Simulation summary

In2B2AsP3 (space group Fmm2) by DFT-PBE -> average distance from P to its 2 nearest neighbors 2.077 Å
YSc2InN4 (space group I-4m2), Hf_Sc center (site 1 of 2), substituted fraction x = 1/8 by PW91 (remark: doubtful: it includes the strain energy of another functional's geometry) -> substitutional energy 0.24 eV
GeSi4 (space group R3m), Si_Ge^{×} center (site 2 of 2), 40-atom supercell, Si-rich conditions by PET-OMat-S (machine-learned potential) -> E_f 0.00 eV
PbSnSSe (space group R3m) by DFT-PBE -> lowest optical phonon frequency at Γ (imaginary shown as negative) 25.11 cm⁻¹
Ta2O5 (space group Pbam), V_O^{×} center (site 3 of 3), 28-atom supercell, O-rich conditions by DFT-PBEsol -> E_f 6.36 eV
Pt2Mo-type VNi2 (001) surface, 11.3 Å thick film by DFT-PBEsol -> WF 5.00 eV
lautite (CuAsS), (010) face, 7.7 Å thick film by PBE+D3(BJ) -> average DOS within approximately ±0.2 eV of the Fermi level 0.320 states/eV per atom
NbWS2Se2 (space group P3m1), Ta_W center, substituted fraction x = 1/4 by PBE+D3(BJ) (remark: doubtful) -> average DOS within approximately ±0.4 eV of the Fermi level 0.503 states/eV per atom
In2PSb (space group R-3m) by DFT-r2SCAN (remark: doubtful: it includes the strain energy of another functional's geometry) -> formation energy per atom -0.06 eV/atom
YCl (space group R-3m) by DFT (LDA) -> average DOS within approximately ±0.2 eV of the Fermi level 1.579 states/eV per atom, average electron speed at the Fermi level 0.866 10⁵ m/s
MgZn3S4 (space group P3m1), As_S center (site 2 of 4), dopant: As, 6.25% by revPBE+D3(BJ) (remark: doubtful: the moment doesn't fit the electron count, so bands are partly filled on this k-mesh) -> total spin magnetic moment of the cell 0.567 μB, largest atomic spin magnetic moment 0.131 μB
HfSiO4 (space group I41/amd) by DFT-PBEsol (remark: doubtful) -> cell parameter a 6.562 Å [experiment: a = 6.572, c = 5.963 Å (zircon)]
SnSi3SSe7 (space group P1) by DFT-r2SCAN -> average distance from Si to its 4 nearest neighbors 2.275 Å
TiSb2 (space group I4/mcm), (101) surface, 4.4 Å film by DFT-r2SCAN -> average DOS within approximately ±0.2 eV of the Fermi level 0.919 states/eV per atom
AgCd (space group Pm-3m), (110) surface, 11.7 Å film by PW91 -> calculated energy gap 0.00 eV [experiment: bulk AgCd (Pm-3m): band gap 0 eV (metallic, no gap)]
orthorhombic GdScO3 (001) surface, 5.4 Å thick film by MACE-MPA-0+D3(BJ) (machine-learned potential) -> specific surface energy 1.66 J/m²
Sn2PtS2Se4 (space group Cm) by PBE+D3(BJ) -> average spacing between neighboring layers 5.627 Å
Y3Ti3Al2C2 (space group Cmm2) by DFT-PBE -> average DOS within approximately ±0.4 eV of the Fermi level 0.676 states/eV per atom
Pb2Si2Ge3C (space group Fmm2) by vdW-DF-cx (remark: doubtful: it includes the strain energy of another functional's geometry) -> mixing energy relative to PbSiGe2 and PbSiC2 in the P-4m2 structure 76.91 meV atom⁻¹
SiGe7 (space group P-43m) by GFN1-xTB (tight binding) -> calculated energy gap 0.18 eV
Sc3In2N5 (space group C2/m) by DFT-PBEsol -> formation energy per atom -1.16 eV/atom
rock-salt PbSe (space group Fm-3m), V_Se^{×} center, 32-atom supercell, Pb-rich conditions by PET-OMat-S (machine-learned potential) -> E_f 1.10 eV
diamond cubic Si (001) surface, H-passivated thin film, t = 5.4 Å by DFT-PBEsol -> ionization energy 5.36 eV
SnSi3Ge4 (space group R3m), As_Ge center (site 2 of 4), dopant: As, 25% by DFT (LDA) -> average DOS within approximately ±0.4 eV of the Fermi level 0.245 states/eV per atom
WSiC2 (11-20) surface (space group P63mc), 4.6 Å thick film by DFT-PBE -> average DOS within approximately ±0.2 eV of the Fermi level 0.318 states/eV per atom
RhCo (space group P-6m2), neutral Rh vacancy, under +2% of biaxial strain in the (0001) plane, 36-atom cell by DFT-r2SCAN -> average DOS within approximately ±0.4 eV of the Fermi level 0.875 states/eV per atom, spin polarization ratio near the Fermi energy -45.07 %, total spin magnetic moment of the cell 49.4 μB, largest atomic spin magnetic moment 2.181 μB
monoclinic Ga2O3 (100) surface, 12.1 Å thick film by rSCAN -> electron affinity 4.93 eV [experiment: electron affinity 4 eV (single crystal, (100) face, photoemission spectroscopy)]
InAlSb2 (11-20) surface (space group P3m1), 4.5 Å thick film by HSE06@PBE -> calculated energy gap 2.04 eV
HfTiO4 (001) surface (space group P2/c), 7.6 Å thick film by DFT-PBEsol -> ionization energy 6.07 eV
AlTaO4 (110) surface (space group C2/m), 3.6 Å thick film by HSE06@PBE -> calculated Eg (direct) 5.997 eV
FeCu (110) surface (space group P4/mmm), 5.2 Å thick film by RPBE -> WF 4.31 eV
AgCu2AuSn2 (space group I4mm) by DFT-PBE -> average DOS within approximately ±0.2 eV of the Fermi level 0.337 states/eV per atom